Simulation summary

Q: What does AM05 give for a (11-20)-oriented surface of wurtzite AlP in P63mc (5.8 Å film)?
A: The electron affinity is 4.4 eV.

Task: estimate the r2SCAN meta-GGA result for Ba2Sr2Mg2P3Cl3 in Cm (remark: doubtful: it includes the strain energy of another functional's geometry).
Answer: Ba4Mg2P3Cl3–Sr4Mg2P3Cl3 mixing energy (C2/m endmembers as reference) 2.264 meV atom⁻¹

Task: estimate the DFT-LDA result for a sheet of BiSb3Te6 in Pm (2 layers).
Answer: electron affinity 4.6 eV

Task: estimate the EAM (force field) result for TaCo2Al in P4/mmm (remark: doubtful: it relaxed to a cell whose proportions differ from the given one's by over 8%).
Answer: atomic volume 14 Å3/atom

Task: estimate the r2SCAN meta-GGA result for a (11-20)-oriented surface of Ba2N in R-3m (3.9 Å film).
Answer: density of states within about 0.2 eV of the Fermi energy 0.464 states/eV per atom

Task: estimate the HSE06 hybrid DFT result for BaPbN2C2S2Cl2 in Pm.
Answer: calculated E_gap 3.8 eV

Q: What does DFT (PBEsol) give for a neutral iron vacancy (V_{Fe}) (next to 8 Fe and 4 Pt) in Fe12Pt3Pd in I4/mmm (32-atom cell, from the pure elements)?
A: The formation enthalpy is 1.6 eV.

Task: estimate the optB88-vdW result for the (10-10) surface of Cd3SSe2 in P-3m1 (6.8 Å film).
Answer: calculated E_g (direct) 0.455 eV

Task: estimate the DFT (PBEsol) result for a (110)-oriented surface of elpasolite (K2NaAlF6) (8.6 Å film).
Answer: E_surf 0.5 J/m^2

Task: estimate the PBE+D3(BJ) result for WMoO2S2 in P-6m2.
Answer: a 2.970 Å and unit-cell edge length c 11.25 Å

Q: What does DFT (PBE) give for Al3Ga2P3As2 in Cm?
A: The ΔH_f is -0.5 eV/atom.

Q: What does DFT (PBEsol) give for a carbon substitutional on nitrogen (C_{N}) (next to 2 Ga, 2 Sc and 2 Y) in Sc2YGaN4 in Pmmm (1 in 16) (remark: doubtful: the moment doesn't fit the electron count, so bands are partly filled on this k-mesh)?
A: The net spin magnetic moment per cell is 0.691 μB and the highest spin moment of any atom is 0.147 μB.

Task: estimate the PBEsol0 result for P substituting for O in MgO in Fm-3m (1 in 16).
Answer: calculated widest band gap in the vicinity of the Fermi level 3.968 eV, calculated gap between the highest occupied and lowest unoccupied levels 0.000 eV, net spin magnetic moment per cell 1 μB and highest spin moment of any atom 0.326 μB
Experiment gives undoped MgO (Fm-3m) a band gap of 7.8 eV (direct).

Task: estimate the DFT (PBE) result for a (10-10)-oriented surface of AuAg in R-3m (5.1 Å film).
Answer: E_surf 0.8 J/m^2

Q: What does DFT (PBEsol) give for orthorhombic NiGe in Pnma (remark: doubtful: it includes the strain energy of another functional's geometry)?
A: The ΔH_f is -0.4 eV/atom.

Q: What does DFT (PBEsol) give for Fe in Fm-3m (remark: doubtful)?
A: The density of states within about 0.4 eV of the Fermi energy is 1.612 states/eV per atom.

Task: estimate the PBE+D3 result for In2AlAs3 in Pm (remark: doubtful: the gap is so narrow that the bands may be inverted).
Answer: electron band mass 0.03 m0

Q: What does DFT (PBE) give for the (11-20) surface of CdHgS2 in R3m (8.4 Å film)?
A: The electron affinity is 4.7 eV.

Q: What does DFT (PBE) give for PVO4 in I-4?
A: The atomic volume is 17 Å3/atom.
Experiment gives PVO4 (Cmcm) a volume of 10.65 Å³/atom (diffraction).

Q: What does DFT (PBEsol) give for a (11-20)-oriented surface of ZrWC in P3m1 (7.8 Å film)?
A: The E_surf is 2.9 J/m^2.

Q: What does GFN1-xTB (tight binding) give for a phosphorus substitutional on sulfur (P_{S}) (next to 3 W) in NbWS4 in P-6m2 (6.25% P)?
A: The density of states within about 0.4 eV of the Fermi energy is 0.618 states/eV per atom.

Q: What does DFT (PBE) give for In2GaAlAsP3 in Pmm2?
A: The atomic volume is 24 Å3/atom.

Q: What does PET-OMat-S (machine-learned potential) give for Ga3AlAsP2Sb in Pmm2?
A: The ΔH_f is -0.3 eV/atom.

Task: estimate the DFT (PBE) result for Cu2Zn in C2/m.
Answer: density of states within about 0.2 eV of the Fermi energy 0.276 states/eV per atom